BLYP run on hexagonal ZrRuC [P-62m], +2.4% (11-20) biaxial strain, out-of-plane dimension fixed finished: calculated electronic band gap = 0.00 eV
r2SCAN run on monoclinic PdNiGeSi [Pm], at p = 6 GPa finished: calculated electronic band gap = 0.00 eV
r2SCANh run on cubic perovskite SrTiO3, +1.5% (001) biaxial strain, out-of-plane dimension fixed finished: calculated electronic band gap = 2.84 eV; vs lab value: unstrained SrTiO3 (cubic perovskite, Pm-3m): band gap 3.2 eV
PBEsol run on CsGaTe2 [C2/c], -2% biaxial strain in the (010) plane finished: lattice parameter along the a axis = 11.59 Å, b-axis lattice constant = 12.07 Å, c lattice constant = 17.50 Å, calculated density = 5.037 g/cm3, avg. NN distance rNN = 2.897 Å, minimum first-shell distance around Ga = 2.601 Å
PBE run on MoMnCoAl [P-43m] finished: maximum atom-resolved spin moment = 0.960 μB
PBE+U run on trigonal Eu3CdNb2O9 [P-3m1] finished: volume = 14.7 Å^3/atom
PBEsol run on orthorhombic MgZn2O3 [Imm2], +1.2% uniaxial strain parallel to [001] finished: volume = 11.9 Å^3/atom
PBE+D3(BJ) run on 1T-IrTe2, +0.75% uniaxial strain parallel to [11-20] finished: volume = 23.7 Å^3/atom; vs lab value: unstrained IrTe2 (C2): volume 23.77 Å³/atom (100 K, diffraction)
PET-OMat-S+D3(BJ) (machine-learned potential) run on rhombohedral Y2Sc3In2N7 [R3m] finished: heat of formation = -1.39 eV atom⁻¹
MACE-MPA-0+D3(BJ) (machine-learned potential) run on Ag2S [Cmcm], started as Cmc21 finished: ΔE (vs. Cmcm phase) = 0.00 meV/atom
PBEsol run on orthorhombic Sb2GeO5 [Cmc21], +1.5% [100]/[001] shear strain finished: avg. NN distance rNN = 1.891 Å, minimum first-shell distance around O = 1.763 Å, maximum distance from O to its first-shell neighbors = 2.348 Å
PBE run on cubic Hf4Ni7Ge6 [Im-3m] finished: lattice parameter along the a axis = 7.900 Å
PBE run on Ge2MoCrS6, sheet (remark: not the ground state) finished: avg. NN distance rNN = 2.316 Å, height difference Δz between the highest and lowest atoms = 3.086 Å, lattice parameter along the a axis = 6.121 Å, ⟨d⟩ from the S site to its 3 NNs = 2.414 Å
PBEsol run on LiNbO3 [C2/m], +0.8% uniaxial strain along [010] finished: hole conductivity effective mass (directional harmonic mean) = 1.485 mₑ, strain energy per atom = 0.321 meV/atom, uniaxial tensile stress (negative in compression) = 1.230 GPa
PBEsol run on cubic ZnS, -2% uniaxial strain parallel to [111] finished: lowest zone-center optical phonon frequency (negative if imaginary) = 283.5 cm⁻¹, average electronic part of the relative permittivity = 6.068, mean long-wavelength refractive index = 2.463, Δn (ne − no) = -0.026; vs lab value: unstrained ZnS (sphalerite, F-43m): refractive index 2.37 (at 589 nm, mineral); unstrained ZnS (wurtzite, P63mc): size of the birefringence 0.02; unstrained ZnS (zincblende, F-43m): electronic permittivity 5.105 (polycrystal, CVD multispectral grade, high-frequency limit)
SevenNet-l3i5 (machine-learned potential) run on orthorhombic ZnTe [Cmcm] finished: volume = 24.2 Å^3/atom; vs lab value: ZnTe (F-43m): volume 28.22 Å³/atom (diffraction)